Simulation summary

Ti2InC MAX phase, P = 10 GPa / r2SCAN / volume: 14.1 Å³/atom
RbLuS2 [R-3m] / PBE / volume: 26.6 Å³/atom [observed: volume = 26.25 Å³/atom (293 K, diffraction)]
calcite-type zinc carbonate / PBE / volume: 9.8 Å³/atom [observed: volume = 9.39 Å³/atom (diffraction)]
GaAlN2 [R-3m] / LDA / volume: 8.7 Å³/atom
TaMo [Pm-3m] / PBE / volume: 16.9 Å³/atom
TaNbN2 [P4/mmm] / vdW-DF-cx / volume: 10.7 Å³/atom
hexagonal close-packed titanium / PET-OMat-S (machine-learned potential) / volume: 17.3 Å³/atom [observed: volume = 17.66 Å³/atom (diffraction)]
Pt4Te3S [I-42m] / PBEsol / volume: 24.0 Å³/atom